First-principles data

| Crystal | Symmetry | Case | Functional | Result | lab value |
|---|---|---|---|---|---|
| CuGaSeTe | Cc, monoclinic | -1% (100) biaxial strain | PET-OMAD-S (machine-learned potential) | volume 23.8 Å³/atom | - |
| Fe$_2$CoNi | P2/m, monoclinic | - | PBEsol | volume 10.9 Å³/atom | - |
| gallium(II) sulfide | R3m, rhombohedral | - | PBE+D3(BJ) | density 3.894 g/cm³; mean distance to the nearest neighbour 2.356 Å; lattice constant a 3.608 Å; lattice constant c 23.09 Å; mean distance from the S site to its 3 nearest neighbours 2.356 Å | a = 3.601, c = 23.38 Å (3-layer polytype, powder, X-ray diffraction); GaS (hexagonal (lamellar), P63/mmc): density = 3.86 g/cm³ |
| Sn3Si7 | R3m | -2% biaxial strain in the (0001) plane | PBEsol | calculated band gap 0.00 eV | - |